Q: What does MACE-MPA-0 (machine-learned potential) give for ScGa₃O₆ (scandium gallium oxide) [Cm]?
A: The atomic volume is 11 Å3/atom.

Task: estimate the GGA-PBE result for tungsten mononitride [P6̄m2] (same cell size and shape as TaN).
Answer: DOS within ~0.2 eV of E_F 0.551 states/eV per atom, average band velocity magnitude at E_F 6.552 10⁵ m/s, Hill-averaged shear modulus G_H 127.8 GPa, polycrystalline Young's modulus (Hill) 335.3 GPa, elastic constant C11 509.9 GPa and elastic constant C12 132.5 GPa
In the lab, unstrained WN (phase not stated) shows a Young's modulus of 390 GPa (single crystal).

Task: estimate the GGA-PBE result for HgZnTe₂ (mercury zinc telluride) [P4̄m2].
Answer: wavenumber of the lowest-lying optical phonon at the Brillouin zone centre (negative if imaginary) 29.73 cm^-1

Task: estimate the GGA-PBEsol result for HfCo₂Si (hafnium cobalt silicide) [P4/mmm].
Answer: lattice parameter a 2.776 Å, c lattice constant 6.470 Å, D_calc 10.80 g/cc, average nearest-neighbor distance 2.459 Å, smallest first-neighbour distance of hafnium 2.744 Å and d_max from Hf to its first coordination shell 2.776 Å

Task: estimate the vdW-DF-cx result for CdCl2-type cobalt chloride.
Answer: atomic volume 19 Å3/atom
When CoCl2 (R-3m) is measured, the volume is 21.09 Å³/atom (diffraction).

Q: What does HSE06 hybrid DFT give for γ-copper(I) iodide?
A: The calculated energy band gap is 2.7 eV.
In the lab, it shows a band gap of 2.95 eV.

Task: estimate the PET-MAD-S 1.6 (machine-learned potential) result for W₂VCN₂ [Cm] (biaxially strained by -1.5% in the (010) plane).
Answer: E_strained − E_unstrained 9.164 meV per atom and average in-plane normal stress (+ tensile, − compressive) -10.12 GPa

Q: What does GGA-PBEsol give for 15R-silicon carbide [R3m] (biaxially strained by +0.75% in the (0001) plane)?
A: The lattice parameter a is 3.105 Å, the c lattice constant is 37.73 Å, the D_calc is 3.170 g/cc, the average nearest-neighbor distance is 1.893 Å, the smallest first-neighbour distance of silicon is 1.891 Å and the d_max from Si to its first coordination shell is 1.899 Å.
Experiment gives unstrained SiC (15R, R3m) a = 3.08, c = 37.82 Å and a density of 3.21 g/cm³.

Q: What does GGA-PBE give for TiYO₃ (titanium yttrium oxide) [P3m1] (P = 5 GPa)?
A: The ΔV/V_0 is -3.762 %.

Task: estimate the GGA-PBE result for In₂AlGaO₆ (indium aluminum gallium oxide) [R3] (biaxially strained by -1% in the (0001) plane).
Answer: lattice parameter a 5.212 Å, c lattice constant 13.90 Å, D_calc 6.433 g/cc, average nearest-neighbor distance 1.966 Å, smallest first-neighbour distance of gallium 1.957 Å and d_max from Ga to its first coordination shell 2.126 Å

Task: estimate the PBE+U result for VTaO₄ (vanadium tantalum oxide) [P4̄m2] (remark: doubtful).
Answer: m_e* 0.73 m₀

Q: What does HSEsol give for ScGaAl₂N₄ (scandium gallium aluminum nitride) [Cm] (P = 10 GPa)?
A: The calculated energy band gap is 4.5 eV.

Task: estimate the PET-OMAD-S (machine-learned potential) result for α-lead fluoride (biaxially strained by +1.2% in the (001) plane).
Answer: atomic volume 16 Å3/atom
When unstrained PbF2 (Pnma) is measured, the volume is 16.01 Å³/atom (diffraction).

Q: What does PBE0@PBE give for Ba₂BiTaO₆ (barium bismuth tantalum oxide) [R3̄] (biaxially strained by -3% in the (101̄0) plane)?
A: The calculated energy band gap is 3.8 eV.
Experiment gives Ba2BiTaO6 (R-3) a band gap of 3.2 eV (film, 40 nm, optical absorption).

Q: What does PBE+U give for VNiO₃F₂ [Cmcm]?
A: The atomic volume is 12 Å3/atom.

Task: estimate the GFN1-xTB (tight binding) result for kochkarite (Bi₄PbTe₇) (uniaxial strain ∥ [112̄0]: +1.6%).
Answer: atomic volume 30 Å3/atom